Simulation summary

LDA against the same structure run on aluminum phosphate (Fddd), compare: structure finished: total energy in the local density approximation minus that of the lower structure in the attempt's report = 27 meV/atom
r²SCAN run on Hf2Co3Ni3Si4 (P6/mmm) finished: crystal density = 9.07 g/cm³, ΔE vs. competing phases = 83 meV/atom, crystal binding energy relative to isolated atoms = 5.57 eV atom⁻¹, density of states at the Fermi energy = 0.67 per eV per atom
RPBE run on Y2O3 (R-3c), compare: structure finished: RPBE equilibrium volume = 15.15 Å³ per atom, energy of formation E_f at the RPBE level = -3.359 eV atom⁻¹ [experimental value: Y2O3 (Ia-3): volume 15.07 Å³/atom (298 K, diffraction), formation enthalpy -1905.3 kJ/mol (298 K)]
r²SCAN+rVV10 run on KF2 (I4/mmm) finished: E_form = -2.06 eV atom⁻¹